Computed values

Within DFT (PBEsol), rhombohedral Pd₂CuSn₄ (space group R3̄m) (at 3 GPa) is found to have a density of electronic states g(E) within roughly 0.2 eV on either side of the Fermi level of 0.352 states/eV per atom.

Within DFT (r2SCAN), LuScAl4S8 (space group C2/m) (on the lattice of LuScIn4S8) is found to have a density of electronic states g(E) within roughly 0.4 eV on either side of the Fermi level of 0.396 states/eV per atom.

In the lab, unstrained YBaCuFeO5 (alloy, P4/mmm) shows a highest zone-centre phonon of 675 cm⁻¹ (300 K, Raman). YBaCuFeO5 (space group P4mm) (-1% uniaxial strain along [001]) was studied in DFT (r2SCAN) (remark: not the ground state; without LO-TO splitting), where its highest-frequency Γ mode without LO–TO splitting equals 633 1/cm.

Within DFT (r2SCAN), cubic TiNbMoPt (space group F4̄3m) (lattice fixed to that of TiNbMoCo) (remark: without LO-TO splitting) is found to have a highest-frequency Γ mode without LO–TO splitting of 258 1/cm.

Within MACE-MPA-0 (machine-learned potential), monoclinic Y₃ZnCd₂In₆ (space group C2/m) is found to have a formation energy of -0.40 eV/atom.

rhombohedral MgHf₂C (space group R3m) was studied in DFT (PBEsol), where its lowest ω_opt(Γ) (< 0 if imaginary) equals 113.7 1/cm, its basal-plane resistivity due to electron-phonon scattering at room temperature equals 21.31 μΩ cm, its ρph(300 K) along c equals 58.73 μΩ cm, its λe-ph equals 0.299 and its electron mean free path λ (300 K) equals 6.272 nm.

Within DFT (PBEsol), rhombohedral Mg₂CdZnO₄ (space group R3m) is found to have a lowest ω_opt(Γ) (< 0 if imaginary) of 95.87 1/cm.

Within DFT (r2SCAN), Fr2K2OCl2 (space group I4/mmm) is found to have a theoretical energy gap of 1.38 eV.